First-principles data

| Compound | Space group | System | Method | Result | measured |
|---|---|---|---|---|---|
| TiSi2-type titanium digermanide | - | under biaxial strain of -2% in the (100) plane | DFT-PBEsol | volume 15 Å³/atom | unstrained TiGe2 (Fddd): volume 15.97 Å³/atom (diffraction) |
| BaCuSi | P6_3/mmc | - | AM05 | theoretical band gap 0.0 eV | - |
| wurtzite AlN | P63mc | +1.5% shear strain between [0001] and [1-100] | PBE0 | theoretical smallest direct gap 6.496 eV | unstrained AlN (P63mc): band gap 6.28 eV |
| K2YO6I | Fm-3m | - | MACE-MPA-0 (machine-learned potential) | formation energy -1.9 eV/atom | - |